Simulation summary

compound, space group, case, lab value, method, remark, result
MnFe3, P4/mmm, "Cr substituting for Mn, 12.5% Cr", -, DFT-PBEsol, doubtful, unit-cell parameter a 2.772 angstrom; unit-cell parameter c 5.616 angstrom; mean dopant-site bond length (CN = 8) 2.407 angstrom; relative change in volume per atom 0.323 %
Hf3GeCN, P-3m1, -, -, DFT-PBEsol, -, formation energy from the elements -1.19 eV atom⁻¹
rhombohedral Co₃MoSi₄, R3, -, -, DFT-r2SCAN, -, V/N 11.8 Å³ per atom
rhombohedral Mn₅O₈, R3̄m, -, "Mn5O8 (C2/m): ordered moment 2.4 μB (for Mn, 9 K, neutron powder diffraction)", DFT-r2SCAN, -, electronic density of states near the Fermi level (within about 0.4 eV) 0.406 states/eV per atom; spin polarization near the Fermi level -20.31 %; largest atomic spin magnetic moment 4.262 μB
Ba2UCoS6, Fm-3m, "neutral U vacancy, 40-atom cell, from the pure elements", -, PET-OMat-S (machine-learned potential), -, defect formation enthalpy ΔH_f 6.92 eV
orthorhombic Cu₂O, Cmcm, -, Cu2O (Pn-3m): band gap 2.2 eV (0 K), HSE12s, -, calculated minimum vertical band gap 2.711 eV
tetragonal Fe₂CaSi₂, I4/mmm, "neutral iron monovacancy, relative to the pure elements, supercell of 25 atoms", -, DFT-r2SCAN, -, defect formation enthalpy ΔH_f 1.80 eV
La2Co3PtAs4, P-4m2, "neutral Co-on-As antisite (site 2 of 3), 30-atom cell", -, DFT-PBEsol, -, average nearest-neighbor outward relaxation at the defect site -0.028 angstrom; greatest distance moved by any host atom 0.087 angstrom
triclinic ZnSn₂BeTe₄, P1̄, -, -, PET-OMAD-S (machine-learned potential), -, V/N 25.3 Å³ per atom
α-cristobalite GeO₂, -, "cadmium on the germanium site, with 6.25% cadmium", -, DFT-r2SCAN, -, total magnetization of the cell 2 μB; largest atomic spin magnetic moment 0.356 μB
MgLi2SiS4, I-42m, -, -, DFT-PBEsol, doubtful, electron band mass 0.53 m_e
monoclinic BiPdBaSb, P2₁/m, "neutral native palladium interstitial, relative to the pure elements, supercell of 32 atoms", -, MACE-MPA-0 (machine-learned potential), -, defect formation enthalpy ΔH_f -0.27 eV
LaUAs2, P4/mmm, -, -, r2SCAN+SOC, "doubtful: the cells may be in different spin or electronic states, so their differences needn't come from the stated change", largest atomic spin magnetic moment 2.112 μB; maximum absolute site-resolved orbital moment m_orb 3.511 μB
orthorhombic ZnCu₂SiS₄, Pmn2₁, -, -, DFT (LDA), doubtful: it includes the strain energy of another functional's geometry, formation energy from the elements -0.69 eV atom⁻¹
hexagonal Al₃CuMg₃Ge₂ (101̄0) surface, P6̄2m, 11.6 Å thick film, -, DFT-r2SCAN, -, electronic density of states near the Fermi level (within about 0.2 eV) 0.242 states/eV per atom
monoclinic AlGaNSb, Cc, "neutral antimony monovacancy, relative to the pure elements, supercell of 40 atoms", -, DFT-PBEsol, -, defect formation enthalpy ΔH_f 2.17 eV
tetragonal CeS₂, P4/nmm, "phosphorus on the sulfur site (8-fold site), 1 out of 16", -, DFT-HSE06, -, largest atomic spin magnetic moment 0.939 μB
2H-CuScO₂, P6₃/mmc, "strontium on the scandium site, 1 out of 8", -, PBEsol+U, -, total magnetization of the cell 1 μB; largest atomic spin magnetic moment 0.102 μB
Ti₃Te, -, "(111)-cut slab, thickness ≈ 7 Å, Hf substituted for the outermost Ti", -, HSEsol+SOC, doubtful, calculated minimum vertical band gap 0.272 eV
orthorhombic Bi₂Ca₂O₇, Imma, "titanium on the bismuth site (site 2 of 2), 1 out of 8", -, DFT-PBEsol, -, calculated width of the largest electronic gap close to E_F 0.707 eV; calculated HOMO-LUMO energy gap ΔE_HL 0.000 eV
monoclinic WNb₂Se₆, C2/m, -, -, DFT-r2SCAN, doubtful: it includes the strain energy of another functional's geometry, formation energy from the elements -0.78 eV atom⁻¹
tetragonal InCuAg₄, P4/mmm, -, -, DFT-PBEsol, doubtful, electronic density of states near the Fermi level (within about 0.4 eV) 0.305 states/eV per atom
tetragonal Zn₂HgCdS₄, I4̄, -, -, PET-OMAD-S (machine-learned potential), -, V/N 21.9 Å³ per atom
Ba2Pt2Al, R-3m, -, -, SCAN+rVV10, -, electronic density of states near the Fermi level (within about 0.2 eV) 0.659 states/eV per atom
CrFe5Al4, P4/mmm, -, -, PBEsol+DMFT, -, max. long-lived d moment (PM state) 0.587 μB; maximum instantaneous local moment of a d shell 2.004 μB
Chevrel-phase BiMo₆Se₈, -, "titanium on the molybdenum site, 1 out of 12", -, MS-PBEl, doubtful: it includes the strain energy of another functional's geometry, substitution energy E_sub -0.92 eV
WRu4Al3, I4/mmm, -, -, HISS, -, electronic density of states near the Fermi level (within about 0.2 eV) 0.197 states/eV per atom
rhombohedral GaTlF₆, R3̄, "aluminum on the gallium site, 1 out of 4", -, DFT-r2SCAN, doubtful, substitution energy E_sub -3.75 eV
In3Ga5Se4S4, Pm, "sheet, 2 layers", -, HISS, -, calculated E_g 2.58 eV
rhombohedral AgCaF₃, R3c, "neutral silver antisite on the calcium site, 30-atom host supercell", -, DD-RSH-CAM, doubtful, calculated width of the largest electronic gap close to E_F 6.083 eV
monoclinic Ta₂NiS₆, C2/m, "atomically thin sheet, 1L", -, HSE06+D3(BJ), doubtful, calculated minimum vertical band gap 0.773 eV
tetragonal scheelite VBiO₄, I4₁/a, "silver on the bismuth site, 1 out of 4", -, r2SCAN+D3(BJ), -, substitution energy E_sub 5.24 eV